First-principles data

According to DFT-HSE06, WAsBr in P3̄m1 has a theoretical bandgap of 0.00 eV.
According to PET-MAD-S 1.6 (machine-learned potential), BaSrTi₂O₆ in Amm2 has an average volume per atom of 12.5 Å^3/atom.
According to PET-OMAD-S (machine-learned potential), rutile WO2 in P42/mnm (+2.4% biaxial strain in the (001) plane) has a strain-induced change in total energy of 23.11 meV per atom and an average of the two in-plane principal stresses (tension taken as positive) of 14.16 GPa.
At the DFT-PBE level, Hf6CoBi2 in P-62m (-3% biaxial strain in the (0001) plane) shows a theoretical bandgap of 0.00 eV.
According to PET-OMAD-S (machine-learned potential), β-NaFeO2-type ZnGeN₂ (+1.5% (001) biaxial strain) has an average volume per atom of 11.6 Å^3/atom. Experimentally, unstrained ZnGeN2 (Pna21) has a volume of 11.40 Å³/atom (diffraction).
According to DFT-PBE, antifluorite K₂Se has a theoretical Eg^dir of 2.237 eV.
At the DFT-PBE level, chalcopyrite ZnGeAs2 in I-42d shows a single-crystal elastic constant C44 of 47.48 GPa, a VRH Poisson's ratio of 0.243, an isotropic aggregate VP of 4.620 km/s, a polycrystalline transverse sound velocity of 2.692 km/s and an elastic Debye temperature θD of 310.3 K. Experiment gives it a transverse speed of sound of 2.73 km/s and a Debye temperature of 263 K (from elastic constants).
At the DFT (LDA) level, InScN2 in P3m1 (P3m1 order with 38% unlike pairs) shows a ρ_calc of 5.459 g/cc, an average nearest-neighbor distance of 2.090 Å, a unit-cell edge length a of 3.519 Å and a lattice parameter c of 21.31 Å.
According to DFT-PBE, FeCoPtNi in Pmmm has an electronic density of states near the Fermi level (within about 0.2 eV) of 0.699 states/eV per atom, an average Fermi velocity of 3.605 10⁵ m/s, a spin polarization P close to the Fermi level of -50.19 % and a highest spin moment of any atom of 2.914 μ_B.
According to DFT-PBEsol, wurtzite AlN (under uniaxial strain of +2% in the [0001] direction) has a hole effective mass (harmonic mean over directions) of 0.727 m_0, a strain-induced change in total energy of 4.073 meV per atom and a stress along the uniaxial loading direction (positive for tension) of 6.263 GPa.
According to DFT-r2SCAN, LiBiPb2O6 in R3 (remark: doubtful: it includes the strain energy of another functional's geometry) has a ΔEf of -1.26 eV atom⁻¹.
According to DFT (LDA), PtNi₃Si₄ in R3 (at 6 GPa) has an average volume per atom of 11.5 Å^3/atom.
According to WC, InSe in I4/mcm has a theoretical bandgap of 0.00 eV. Experimentally, InSe (hexagonal) has a band gap of 1.32 eV (30 K).
At the DFT-PBE level, ordered Ta₀.₅Nb₀.₅N in Pmm2 (-1% (010) biaxial strain) shows a strain-induced change in total energy of 5.288 meV per atom and an average of the two in-plane principal stresses (tension taken as positive) of -7.622 GPa.
At the DFT-PBEsol level, FeCo₄Ni₃ in P3m1 (+1.8% shear, axes [112̄0] and [11̄00]) shows an average nearest-neighbor distance of 2.427 Å, a shortest Ni–neighbor distance in the first coordination shell of 2.431 Å and a first-shell Ni bond distance (max.) of 2.475 Å.
At the rigid-ion Morse (force field) level, ordered Mg₀.₂Zn₀.₈O in I4̄m2 shows a lowest q = 0 optical phonon frequency ν_opt (minus sign if imaginary) of 92.72 cm-1.
At the r²SCAN+rVV10 level, Sn₂WMoSe₈ in Imm2 (under uniaxial strain of -2.4% in the [001] direction) shows an average volume per atom of 22.9 Å^3/atom.
According to SevenNet-0 (machine-learned potential), Sn2SSe in Pmc21 (remark: doubtful: it includes the strain energy of another functional's geometry) has a ΔEf of -0.44 eV atom⁻¹.
According to PBE+D3, LiH₂OCl in Cmcm (+0.75% (100) biaxial strain) has a conduction-band effective mass of 0.48 m_0.
According to PET-OMat-S (machine-learned potential), rhombohedral Sb in R3̄m (under uniaxial strain of +2.4% in the [0001] direction) has an average volume per atom of 32.4 Å^3/atom. Measurements on unstrained Sb (R-3m) find a volume of 30.21 Å³/atom (299 K, diffraction).
At the PET-OMAD-S (machine-learned potential) level, TiNb7N8 in Pmmm shows a GH of 147.9 GPa and a Young's modulus (Voigt–Reuss–Hill average) of 384.7 GPa.
At the GFN1-xTB (tight binding) level, ordered Ge₀.₃Si₀.₇ in R3m (+0.8% (010) biaxial strain) shows a theoretical Eg^dir of 0.608 eV.
At the DFT-PBE level, TiIrO₄ in Cmmm (under uniaxial strain of +1.5% in the [001] direction) shows an electronic density of states near the Fermi level (within about 0.2 eV) of 0.380 states/eV per atom.
According to DFT-PBEsol, CaSnO₃ in R3̄ (at 3 GPa) has an average volume per atom of 13.0 Å^3/atom. As measured, CaSnO3 (R-3) at ambient pressure has a volume of 13.29 Å³/atom (diffraction).